Simulation summary

Li2MgSiO4 (Pmn21) was studied in DD-r2SCANH, where its calculated band gap equals 9.17 eV. CrF2 (Pbam) was studied in r2SCANh, where its volume equals 13.4 Å³ per atom. Experimentally, CrF2 (P21/c) has a volume of 12.96 Å³/atom (diffraction). B$_4$SiV$_4$ (#71) was studied in r2SCAN, where its shear modulus equals 165.7 GPa and its Young's modulus equals 410 GPa. rosiaite-type manganese antimonate was studied in r2SCAN+U+rVV10, where its density equals 6.03 g/cm³ and its energy above competing phases equals 30 meV/atom. Within r2SCAN, ScTiFe3Si (P63mc) is found to have a calculated band gap of 0.00 eV. KIF (I4/mmm) was studied in r2SCAN+rVV10, where its formation energy equals -1.91 eV per atom. Within r2SCAN+rVV10, 2H-barium nickelate is found to have a density of 6.24 g/cm³ and a cohesive energy of 5.16 eV/atom. Within PBE, GeKLaSe$_4$ (#4) is found to have a volume of 31.5 Å³ per atom. BaCuNiP$_2$ (#119) was studied in r2SCAN, where its formation energy equals -0.74 eV per atom. AsLi$_2$NaO$_4$ (#31) was studied in DD-r2SCANH with spin-orbit coupling, where its excess of the least direct gap over the band gap by DD-r2SCANH equals 0.14 eV. Within r2SCAN, Ruddlesden–Popper Eu$_2$K$_2$O$_{10}$Ti$_3$ is found to have a density of 5.20 g/cm³, an energy above competing phases of 21 meV/atom, a cohesive energy of 5.93 eV/atom and a states at Fermi level of 0.36 per eV per atom. Within PBE, Sn4LiRb2 (No. 89) is found to have a volume of 40.4 Å³ per atom. Rh4Mn3CeO12 (No. 204) was studied in r2SCAN+U, where its density equals 7.08 g/cm³ and its energy above competing phases equals 16 meV/atom. Within PBE, Mn$_5$Rb$_2$S$_6$ (#22) is found to have a calculated band gap of 0.87 eV. Au$_2$PbSSe (#76) was studied in r2SCAN+rVV10, where its calculated least direct gap equals 1.55 eV. Within r2SCAN+U, Co2O(PO4) (C2/c) is found to have a net magnetic moment of 0.00 μB per atom.